aragonite CaCO3 (Pnma): theory against experiment

### Formation energy
| source | value | notes |
|---|---|---|
| B3LYP | -2.409 eV/atom | calculated |
| HSEsol | -2.409 eV/atom | calculated |
| r²SCAN | -2.433 eV/atom | calculated |
| PBE0 | -2.341 eV/atom | calculated |
| HSE | -2.33 eV/atom | calculated |
| r2SCAN+D3 | -2.469 eV/atom | calculated |
| LDA | -2.581 eV/atom | calculated |
| r2SCAN+rVV10 | -2.484 eV/atom | calculated |
| revPBE | -2.118 eV/atom | calculated |
| RPBE | -2.112 eV/atom | calculated |
| HSE06+D3 | -2.406 eV/atom | calculated |
| GGA-PBEsol | -2.339 eV/atom | calculated |
| r2SCAN0 | -2.464 eV/atom | calculated |
| GGA-PBE | -2.251 eV/atom | calculated |
| expt. | -1207.4 kJ/mol, or -2.5028 eV/atom | formation enthalpy, aragonite, 298 K, assessed for consistency with phase equilibria |
| expt. | -1207.1 kJ/mol, or -2.5022 eV/atom | formation enthalpy, aragonite |
| expt. | -1207.8 kJ/mol, or -2.5036 eV/atom | formation enthalpy, aragonite, single crystal, 298 K |
| expt. | -1207.1 kJ/mol, or -2.5022 eV/atom | formation enthalpy, aragonite, 298 K |

### Density
| source | value | notes |
|---|---|---|
| r2SCAN+rVV10 | 3.02 g/cm³ | calculated |
| GGA-PBEsol | 2.987 g/cm³ | calculated |
| HSE | 2.91 g/cm³ | calculated |
| GGA-PBE | 2.84 g/cm³ | calculated |
| r²SCAN | 2.97 g/cm³ | calculated |
| expt. | 3 g/cm³ | aragonite |
| expt. | 2.93 g/cm³ | aragonite, specific gravity |
| expt. | 2.92 g/cm³ | aragonite, powder |

### Shear modulus
| source | value | notes |
|---|---|---|
| r2SCAN+rVV10 | 41 GPa | calculated |
| r²SCAN | 39 GPa | calculated |
| expt. | 38.5 GPa | aragonite, 298 K, Voigt-Reuss-Hill average |
| expt. | 39 GPa | aragonite |

### Lattice thermal conductivity at 300 K
| source | value | notes |
|---|---|---|
| Boltzmann equation in r2SCAN | 2.45 W/(m K) | calculated |
| Boltzmann equation in PET-MAD, on a structure that the potential relaxed and DFT didn't, by the Boltzmann equation in a learned potential | 2.05 W/(m K) | calculated |
| expt. | 2.23 W/(m K) | thermal conductivity, aragonite, polycrystal, 298 K |

### Highest zone-center phonon (calculated without LO-TO splitting)
| source | value | notes |
|---|---|---|
| r²SCAN | 1590 cm⁻¹ | calculated |
| GGA-PBEsol | 1571 cm⁻¹ | calculated |
| expt. | 1575 cm⁻¹ | 298 K, Raman spectroscopy |

### Transverse speed of sound
| source | value | notes |
|---|---|---|
| r²SCAN | 3.61 km/s | calculated |
| expt. | 3.65 km/s | aragonite |